Computed values

PBEsol+DMFT run on orthorhombic Ni3GeS4 (Fmm2, no. 42) finished: calculated band gap = 0.00 eV
DFT-HSE06 run on gamma-TaNO, -0.8% biaxial strain in the (100) plane finished: calculated band gap = 3.46 eV; vs experimental value: unstrained TaNO (C2/m): band gap 2.03 eV (powder, optical)
DFT (LDA) run on rhombohedral NiCo3 (R-3m, no. 166), +3% biaxial strain in the (0001) plane finished: calculated band gap = 0.00 eV
PBEsol+DMFT run on trigonal NiCo4Pt (P3m1, no. 156) finished: calculated band gap = 0.00 eV
SCAN0 run on rhombohedral perovskite lanthanum gallate, at 4.5 GPa finished: calculated band gap = 6.96 eV; vs experimental value: LaGaO3 (Pnma) at ambient pressure: band gap 4.4 eV
DFT-HSE06 run on monoclinic Ti4PAsSb2 (P2/m, no. 10) finished: calculated band gap = 0.00 eV
DFT-r2SCAN run on wurtzite aluminum antimonide finished: calculated band gap = 1.38 eV; vs experimental value: AlSb (phase not stated): band gap 1.6 eV (indirect, approximate absorption edge, optical absorption)
HSE06+D3(BJ) run on trigonal TaW3S2Se4Te2 (P3m1, no. 156) finished: calculated band gap = 0.00 eV
HSE06+D3(BJ) run on trigonal Mo2NbS3Se3 (P3m1, no. 156), +1% uniaxial strain along [1-100] finished: calculated band gap = 0.00 eV
AK13 run on CS2 (Pa-3), -0.8% biaxial strain in the (001) plane finished: calculated band gap = 3.85 eV
r2SCANh run on monoclinic Ga3Al3S6TeSe2 (Cm, no. 8) finished: calculated band gap = 1.65 eV
DFT-HSE06 run on monoclinic TaGaSrSe5 (C2/c, no. 15) finished: calculated band gap = 0.28 eV
DFT-PBEsol run on Hf3VN (Pm-3m) finished: calculated band gap = 0.00 eV
DFT (LDA) run on monoclinic Al2Ga2BAs5 (Cm, no. 8), Cm order with 58% unlike pairs finished: calculated band gap = 0.73 eV
MS-PBEl run on Pd5Ge (C2/m) finished: calculated band gap = 0.00 eV
AM05 run on monoclinic Rb2N2F (C2/m, no. 12), on the lattice of K2N2F finished: calculated band gap = 0.00 eV